Simulation summary

| formula | space group | case | functional | calculated band gap [eV] | measured |
|---|---|---|---|---|---|
| Cr3 Pt5 | P4/mmm, No. 123 | - | r2SCAN | 0.0 | - |
| Fe2AsI | R3m | on the lattice of Fe2AsBr | SCAN | 0.0 | - |
| C6H9NO4S | P21/c | - | evGW0@r²SCAN | 6.5 | - |
| palmierite-type Ba3V2O8 | - | biaxially strained by +2% in the (0001) plane | GW (G₀W₀@r²SCAN) | 6.2 | unstrained Ba3V2O8 (R-3m): band gap 3.57 eV (powder, UV-vis diffuse reflectance) |
| Cu1 Hf1 Sn1 | Pnma, No. 62 | - | rSCAN | 0.0 | - |
| Ag2CuS2 | P21/c | at 16 GPa | rMS-RPBEl | 0.0 | - |
| Au1 S2 Tl1 | Cmcm, No. 63 | fixed KAuS2 cell | PBE0 | 2.1 | - |
| Co2 Rh1 W1 | I4/mmm, No. 139 | pressurized to 5 GPa | WC | 0.0 | - |
| RbLiWO4 | P63 | - | TM | 4.6 | - |
| Ag4Pt4Bi | I4/mmm | - | WC | 0.0 | - |
| TiGeSe | P4/nmm | -0.5% uniaxial strain along [100] | BEEF-vdW | 0.0 | - |
| Hg2 Pb1 S3 | P-3m1, No. 164 | - | HSE06 | 0.0 | - |
| Br2 Cl2 Cs2 F2 Pb1 | Fmmm, No. 69 | - | r2SCAN | 1.7 | - |
| Bi1 In1 Nb2 O8 | I-4, No. 82 | - | M06-SX | 3.4 | - |
| Mg2ZnCdSeTe3 | Pm | - | rSCAN | 1.9 | - |
| Bi2 Fr9 Sb1 | Immm, No. 71 | biaxially strained by -1.5% in the (010) plane | HSE06 | 0.2 | - |
| Cu3 Mo1 Ti3 | R3m, No. 160 | - | PBEsol | 0.0 | - |
| ordered ZnGa0.5Al0.5 | Pmma, No. 51 | - | HISS | 0.0 | - |
| SrCaPd2Al4Si2 | C2 | - | r²SCAN+SOC | 0.0 | - |
| Ba2Si3O8 | C2/m | on the lattice of Sr2Si3O8 | r2SCAN | 4.5 | - |
| Si4 Ta1 Ti1 | P2/c, No. 13 | - | r²SCAN+SOC | 0.0 | - |
| Al | P6/mmm | - | PBEsol | 0.0 | Al (phase not stated): band gap 0 eV (a metal, no gap) |
| Cr1 Fe3 Li4 O8 | P2/m, No. 10 | - | LDA | 0.0 | - |
| Ag1 In1 Sn1 | C2/m, No. 12 | -1% uniaxial strain parallel to [001] | PBEsol | 0.0 | - |